Li3AlP2 (P-4m2, no. 115) by r²SCAN+rVV10 → calculated E_gap 1.8 eV; vs measured: Li3AlP2 (Cmce): band gap = 2.45 eV (powder, UV-Vis reflectance)